With mBJ, we obtain for GaAl3N4 (P3m1) (+3% biaxial strain in the (0001) plane) a calculated electronic band gap of 4.13 eV. In experiments on Al0.75Ga0.25N (alloy, wurtzite, P63mc), the band gap is 5.25 eV (film, 300 K, deep-UV photoluminescence).
Calculations on rhombohedral YInGa2O6 (R3, No. 146) (biaxial ε∥ = +1%, (10-10) plane) with HSE06@PBE yield a calculated electronic band gap of 3.56 eV.
With MACE-MPA-0 (machine-learned potential), we obtain for orthorhombic ScOH (Fddd, No. 70) a polycrystalline shear modulus in the Voigt-Reuss-Hill approximation of 64.06 GPa and a modulus of elasticity (Hill average) of 163.2 GPa.
With HSE03, we obtain for hexagonal Mn2SSe (P-6m2, No. 187) a largest local magnetic moment (spin contribution) of 4.267 Bohr magnetons.